First-principles data

r2SCAN+rVV10 run on famatinite Cu3SbS4 finished: relative area of the {001} form in the equilibrium morphology = 1.4 %
hybrid DFT (HSE06) run on HgGa2Se2 (R-3m) finished: calculated lowest direct bandgap = 1.73 eV, calculated band gap with SOC = 1.69 eV
DFT (r2SCAN) run on Ga4SnO7 (Pmn21) finished: bulk elastic modulus = 43 GPa
DFT-PBEsol run on NaB6 (No. 221) finished: net spin moment = 0.00 μB/atom
rev-vdW-DF2 run on SrGe2 (P-3m1) finished: volume per atom = 25.4 Å³ per atom [experimental value: volume 25.11 Å³/atom (diffraction)]
DFT (r2SCAN) run on Rh2Pt3 (I4/mmm) finished: E_f = -0.03 eV atom⁻¹
DFT (r2SCAN) run on PbMgF6 (R-3) finished: G = 26 GPa, modulus of elasticity = 57 GPa
DFT (r2SCAN) run on GdFe2Si2 (I4/mmm) finished: G = 75 GPa, modulus of elasticity = 187 GPa
DFT (r2SCAN) run on CuBe15O16 (No. 8) finished: mass per unit volume = 3.32 g/cm³, decomposition energy ΔEd (compound minus competing phases) = 55 meV/atom, cohesion energy = 6.11 eV atom⁻¹
DFT (r2SCAN) run on Gd2MnAl4Si2 (No. 139) finished: E_f = -0.48 eV atom⁻¹
RPA on RPBE's orbitals, for r2SCAN+rVV10's lowest face run on CrB-type vanadium monoboride finished: E_surf (RPA) = 3.65 J m⁻²
DFT (r2SCAN) run on CaLa8Ir4 (No. 12) finished: G = 14 GPa, modulus of elasticity = 36 GPa
DFT (r2SCAN) run on Sc3Zn2Al (No. 65) finished: E_surf for the lowest-energy termination of the most easily formed face = 1.35 J m⁻²
DFT (r2SCAN) run on Y2AsO (Pmmn) finished: net spin moment = 0.00 μB/atom
hybrid DFT (HSE06) run on Cu2InBSe4 (No. 82) finished: calculated lowest direct bandgap = 1.76 eV
DFT (r2SCAN) run on Sc2Ti2N3 (No. 12) finished: highest magnetic moment on any atom = 0.32 μ_B, magnetic polarization J = 0.16 T, absolute DOS spin polarization at EF = 30 %, energy change from FM to the most stable non-FM ordering = 12 meV per magnetic atom
DFT (r2SCAN) run on clinopyroxene zinc metasilicate finished: net spin moment = 0.00 μB/atom
DFT (r2SCAN) run on CdZnTe2 (No. 122) finished: calculated lowest direct bandgap = 1.39 eV
RPBE run on CuPbAs (No. 129), (001) facet, slab: large finished: DFT-RPBE adsorption energy E_ads of O = 1.04 eV, E_ads of OOH (RPBE) = 3.41 eV, ΔE_O* − ΔE_OOH* from RPBE = -2.37 eV
r2SCAN+rVV10 run on Ge5TeSe4 (No. 12), (31-2) facet finished: surface energy = 0.34 J m⁻²
DFT (r2SCAN) run on RbZr2(AsO4)3 (R-3c) finished: net spin moment = 0.00 μB/atom
DFT (r2SCAN) run on Ba2FeO4 (No. 14) finished: volume per atom = 16.9 Å³ per atom
DFT-PBEsol run on Ti3AlB4 (P-6m2) finished: volume per atom = 10.6 Å³ per atom
RPBE run on TlAs (C2/m), (401) surface finished: WF = 3.29 eV
DD-r2SCANH with spin-orbit coupling run on Cs2Cd2Te2S (No. 12) finished: calculated E_gap = 2.97 eV
hybrid DFT (HSE06) run on La3Mo4O16F (No. 2) finished: volume per atom = 15.6 Å³ per atom
DFT (r2SCAN) run on BaPd3Ag2 (No. 65), (221) facet finished: WF = 3.47 eV
r2SCAN+rVV10 run on PbGe2I6 (R-3m) finished: G = 9 GPa, modulus of elasticity = 24 GPa
r2SCAN+rVV10 run on TlBrF (Pm), (010) surface finished: surface energy = 0.29 J m⁻²
DFT (r2SCAN) run on In2TeSe4 (No. 87) finished: minimum swap energy ΔE_swap over pairs of unlike atoms = 2.04 eV
DFT (r2SCAN) run on Zr2ZnN (No. 194), V_{N} (q = 0) defect, N-rich finished: defect formation energy = 4.62 eV
DFT (r2SCAN) run on Li2SrTa2O7 (No. 139) finished: net spin moment = 0.00 μB/atom